Computed values

Q: What does PBE give for Al2Ga3InN6 (Cm) (-0.75% (001) biaxial strain)?
A: The a-axis lattice constant is 16.77 angstrom, the b-axis lattice constant is 3.212 angstrom, the c is 5.301 angstrom, the crystallographic density Dx is 5.374 g/cm^3, the mean nearest-neighbour distance is 1.934 angstrom and the minimum first-shell coordination distance d_min of In is 2.103 angstrom.

In the lab, AuO2F6 (P-1) shows a = 4.935, b = 4.98, c = 5.013 Å (single crystal, 151 K, single-crystal X-ray diffraction, on the paper's own axes).
Q: What does r²SCAN+D3(BJ) give for α-AuO2F6 (P = 8 GPa) (remark: doubtful)?
A: The c is 4.746 angstrom.

Task: estimate the PBEsol result for lanthanum dititanate pyrochlore (+1% (001) biaxial strain).
Answer: minimum optical phonon frequency ω_min at the Γ point (imaginary modes negative) -118.9 1/cm

Task: estimate the PET-MAD-S 1.6 (machine-learned potential) result for HfCuNaN2 (P-4m2).
Answer: elastic modulus C44 7.01 GPa, Poisson's ratio (Voigt–Reuss–Hill average) 0.329, longitudinal wave velocity of the polycrystalline aggregate 4.185 km s⁻¹, transverse acoustic velocity vT in polycrystalline form 2.112 km s⁻¹ and Debye temperature from elastic constants 282.6 K

Q: What does LDA give for AsBNP (P3m1)?
A: The density of states within about 0.2 eV of the Fermi energy is 0.411 states/eV per atom and the average band velocity magnitude at EF is 3.882 10⁵ m/s.

Q: What does LDA give for AlZnCuMn (P4mm)?
A: The total magnetic moment per atom is 0.59 μ_B/atom.

Q: What does WC give for Ga2AlN2Sb (P3m1)?
A: The density of states within about 0.4 eV of the Fermi energy is 0.197 states/eV per atom.

In experiments on unstrained CoCaSi2O6 (C2/c), the volume is 11.09 Å³/atom (diffraction).
Q: What does PBEsol give for CoCaSi2O6 (C2/c) (under uniaxial strain of +1% in the [010] direction)?
A: The average volume per atom is 11.0 Å³ per atom.